Simulation summary

AgCuAuI₂Br₂ (P4̄), 2/2 superlattice by GFN1-xTB (tight binding) (remark: doubtful: it relaxed to a cell whose proportions differ from the given one's by over 8%) => V/N 32 Å³ per atom
Ta5Nb5Mn2 (Pmma), 2 + 2 superlattice by DFT (r2SCAN) => V/N 17 Å³ per atom
ScInTe₂ (P3̄m1), 3/3 superlattice by DFT (r2SCAN) => V/N 31 Å³ per atom
Ti₂W₂Co₂CuAg (Pm), 1/1 superlattice by DFT (r2SCAN) => V/N 14 Å³ per atom
TaNbCo₈Cu₂ (P4̄m2), 1/1 superlattice by DFT-PBEsol => V/N 11 Å³ per atom
Hf₃Zr₃PtPd (R3̄), 2/2 superlattice by DFT (r2SCAN) => V/N 20 Å³ per atom
CuCNSe (P63mc) by hybrid DFT (HSE06) => V/N 21 Å³ per atom
Cd₃MgSe₂S₂ (R3m), 2/2 superlattice by DFT-PBEsol => V/N 26 Å³ per atom
HgGeS (Pmmn) by DFT-PBEsol => V/N 22 Å³ per atom
Zr₆Al₂BC (Fm3̄m), 1/1 superlattice by OFR2 => V/N 19 Å³ per atom
Ta₅VPd₂ (P4̄m2) by DFT (r2SCAN) => V/N 17 Å³ per atom
CuPN₂ (I4̄2d) by PET-OMat-S+D3(BJ) (machine-learned potential) => V/N 9 Å³ per atom
CoNiPt₂ (Pmmm), 3/3 superlattice by PET-OMat-S (machine-learned potential) => V/N 13 Å³ per atom
Sc2ZnSe (Cmcm) by PET-MAD-S 1.6 (machine-learned potential) => V/N 20 Å³ per atom
NaCaCl₃ (R3c) by MACE-MPA-0 (machine-learned potential) => V/N 27 Å³ per atom
TiNb₂ (Cmcm) by PET-OMat-S (machine-learned potential) => V/N 18 Å³ per atom
NiPtGe₄ (P2₁2₁2), 2/2 superlattice by SG4 => V/N 16 Å³ per atom
CaSb₂O₄ (C2/m) by DFT-PBEsol => V/N 16 Å³ per atom
Co₄Al₄GaGe (P3̄m1), 1/1 superlattice by DFT-PBEsol => V/N 13 Å³ per atom
magnesium titanate (Cmcm) by hybrid DFT (HSE06) => V/N 10 Å³ per atom [experiment: MgTiO3 (R-3): volume = 10.26 Å³/atom (diffraction)]
CoVS₃ (P2₁/m) by DFT-PBEsol => V/N 14 Å³ per atom
FePtAuCu (I4̄m2) by EAM (force field) => V/N 13 Å³ per atom
AlB2-type zirconium diboride (P6/mmm) by PET-OMat-S (machine-learned potential) => V/N 10 Å³ per atom [experiment: volume = 10.18 Å³/atom (diffraction)]
Zr₆CN₂ (P3̄1m) by DFT-PBEsol => V/N 16 Å³ per atom
Ba₂CuAgSb₂ (P6̄m2), 1/1 superlattice by PET-OMat-S (machine-learned potential) => V/N 31 Å³ per atom
3R-NbSe2 (R3m) by GFN1-xTB (tight binding) (remark: doubtful: it relaxed to a cell whose proportions differ from the given one's by over 8%) => V/N 18 Å³ per atom [experiment: volume = 21.62 Å³/atom (diffraction)]
Mg2Ag2AsP (P4mm), 1 + 1 superlattice by hybrid DFT (HSE06) => V/N 18 Å³ per atom
HfGaSn2 (I4/mmm) by PET-OMAD-S (machine-learned potential) => V/N 21 Å³ per atom
CuInSeS (Pm), 2/2 superlattice by DFT (r2SCAN) => V/N 23 Å³ per atom
Y2CuAgO4 (P-3m1), 2 + 2 superlattice by DFT (r2SCAN) => V/N 16 Å³ per atom
Zr₂CuAsP (P3m1), 2/2 superlattice by hybrid DFT (HSE06) => V/N 17 Å³ per atom
Co4PtNi (P6/mmm) by EAM (force field) => V/N 11 Å³ per atom